Within PBE+D3(BJ), hexagonal ordered GaTe0.5Se0.5 (P-6m2, No. 187) is found to have a lattice constant a of 3.935 Å, a c-axis length of 16.28 Å, a crystallographic density Dx of 5.264 g/cm3, a mean nearest-neighbour distance of 2.517 Å, a shortest Te–neighbor distance in the first coordination shell of 2.641 Å and a longest Te bond length in the first coordination shell of 2.641 Å.
Experiment gives VC (Fm-3m) a volume of 9.14 Å³/atom (diffraction). rock-salt vanadium(IV) carbide was studied in optB86b-vdW, where its cell volume per atom equals 8.9 A^3/atom.
In the lab, ZrGeO4 (I41/a) shows a volume of 10.41 Å³/atom (diffraction). ZrGeO4 (I41/a) was studied in PET-MAD-S 1.6+D3(BJ) (machine-learned potential), where its cell volume per atom equals 10.4 A^3/atom.
An atomically thin sheet of stannous selenide was studied in LDA, where its hole effective mass mh* harmonically averaged over directions equals 0.066 m₀ and its average in-plane Young's modulus Y2D equals 56.14 N/m.
monoclinic Pd1 Pt1 Si4 Ti2 (Pm, No. 6) (+1% uniaxial strain parallel to [010]) was studied in optB88-vdW, where its D(E) averaged from about 0.2 eV below to about 0.2 eV above EF equals 0.432 states/eV per atom.
An atomically thin sheet of Hf2 Se6 Ti1 (in-plane uniaxial ε = +1%, ⊥ shortest lattice translation) was studied in PBEsol, where its total energy per atom referenced to zero strain equals 0.599 meV/atom and its uniaxial stress (tension positive) equals 0.588 N/m.
Within PBE, tetragonal ordered SrHf0.5Ti0.5O3 (P4/mmm, No. 123) (remark: doubtful) is found to have a hole effective mass mh* harmonically averaged over directions of 1.278 m₀.
Within PBEsol, trigonal Ge1 Hf3 O8 (P3, No. 143) is found to have a crystallographic density Dx of 3.829 g/cm3, a mean nearest-neighbour distance of 1.850 Å, a lattice constant a of 6.044 Å, a c-axis length of 10.09 Å and an avg. NN distance at the Hf site (4 neighbors) of 1.929 Å.
orthorhombic ordered Zr0.5Ti0.5VSi2 (Pmm2, No. 25) was studied in revTPSS, where its D(E) averaged from about 0.2 eV below to about 0.2 eV above EF equals 0.563 states/eV per atom.
trigonal Ga1 In5 P6 (P31m, No. 157) was studied in r2SCAN, where its cell volume per atom equals 24.8 A^3/atom.
orthorhombic ordered PtGe0.5Si0.5 (Pmn21, No. 31) (pressurized to 10 GPa) was studied in MACE-MPA-0 (machine-learned potential), where its cell volume per atom equals 15.2 A^3/atom.
Measurements on Te (P3121) find a bulk modulus of 23 GPa (298 K). Within RPBE, trigonal tellurium (P3121, No. 152) is found to have a K0 of 20 GPa.